Calculated properties

DFT-PBEsol gives Sn4S5Se3 (Cm) (-1% biaxial strain in the (001) plane) a volume per atom of 24.0 Å³ per atom.

In experiments on In2O3 (R-3c), the volume is 12.61 Å³/atom (diffraction). DFT (LDA) predicts that In₂O₃ (indium(III) oxide) (#62) has a volume per atom of 11.5 Å³ per atom.

PET-OMAD-S (machine-learned potential) predicts that Ba₂CaReS₆ (#87) (-1% [001] uniaxial strain) has a volume per atom of 23.8 Å³ per atom.

DFT (LDA) predicts that ordered Mg₀.₅Zn₀.₅ (#221) (2.5 GPa) has a volume per atom of 15.7 Å³ per atom.